AlB3P4, isolated sheet by PBEsol -> E_vac − E_CBM 3.9 eV
monoclinic GaNbO4 [C2/m, No. 12], (001) face, 12.6 Å film by optB88-vdW -> E_vac − E_CBM 3.9 eV
SnSi3H, isolated sheet, with F for the outermost H by r²SCAN -> E_vac − E_CBM 5.8 eV
alpha-Li3N, (10-10) face, 12.5 Å film by HSE06@PBE -> E_vac − E_CBM 1.8 eV
tetragonal CsLiTeO4 [I-4, No. 82], (100) face, 12.1 Å film by PBE -> E_vac − E_CBM 4.0 eV
wurtzite ZnO, (10-10) face, 5.7 Å film by PW91 -> E_vac − E_CBM 4.5 eV [experimental value: electron affinity 4.6 eV ((10-10) face)]
stishovite (SiO2), (110) face, 5.9 Å film by PBE+D3 -> E_vac − E_CBM 3.7 eV [experimental value: SiO2 (amorphous): electron affinity 0.9 eV (298 K)]
trigonal CdHgS2 [P3m1, No. 156], (11-20) face, 4.2 Å film by PBEsol -> E_vac − E_CBM 4.0 eV
tetragonal Sr2ZrTiO6 [I4/m, No. 87], (100) face, 5.6 Å film by r2SCAN+D3(BJ)-ATM -> E_vac − E_CBM 1.6 eV
monoclinic BiSbTe3 [P2_1/m, No. 11], isolated sheet, 1 layer by PBEsol -> E_vac − E_CBM 4.3 eV
zinc-blende CdTe [F-43m], (110) surface, 14.0 Å film by PBE0@PBE -> E_vac − E_CBM 3.6 eV [experimental value: CdTe (zinc blende, F-43m): electron affinity 4.28 eV (300 K)]
trigonal HgZnS2 [P3m1, No. 156], (11-20) face, 4.0 Å film by rev-vdW-DF2 -> E_vac − E_CBM 4.1 eV
orthorhombic Li2SiO3 [Cmc2_1, No. 36], (110) face, 13.7 Å film by HSE06@PBE -> E_vac − E_CBM 1.9 eV
HfSSe, neutral antisite Se on the S sublattice (site 1 of 3) in a sheet, 27-atom cell by LDA -> E_vac − E_CBM 5.3 eV
In4Se3S [C2/m], sheet, 2 layers by HSE06@PBE -> E_vac − E_CBM 4.4 eV
WSTe [R3m], sheet, 2 layers by LDA (remark: doubtful) -> E_vac − E_CBM 5.9 eV